Simulation summary

1. VAg4 [C2/m]: PBEsol volume 16.3 Å³/atom
2. hexagonal InAgSr [P$\bar{6}$2m, No. 189]: r2SCAN volume 27.2 Å³/atom
3. rhombohedral YKS$_{2}$ [R$\bar{3}$m, No. 166]: CHGNet 0.3.0 (machine-learned potential) volume 26.4 Å³/atom [measured: volume = 25.54 Å³/atom (293 K, diffraction)]
4. monoclinic AlGa$_{7}$As$_{2}$Sb$_{6}$ [Pm, No. 6], +1.6% (001) biaxial strain: PET-OMAD-S+D3(BJ) (machine-learned potential) volume 26.5 Å³/atom
5. rhombohedral In$_{2}$Zn$_{3}$Se$_{6}$ [R3, No. 146], uniaxial strain ε = +1.5% along [11$\bar{2}$0]: MACE-MPA-0 (machine-learned potential) volume 27.0 Å³/atom
6. B2 AlPt [Pm$\bar{3}$m, No. 221]: PET-MAD-S 1.6 (machine-learned potential) volume 14.5 Å³/atom
7. C18H10Cl2O2S2 [P-1], at 3 GPa: MACE-MPA-0+D3(BJ) (machine-learned potential) volume 10.2 Å³/atom [measured: C18H10Cl2O2S2 (P-1) at ambient pressure: volume = 11.20 Å³/atom (130 K, diffraction)]
8. rhombohedral NiCoHfSi$_{3}$ [R3m, No. 160]: r2SCAN volume 14.4 Å³/atom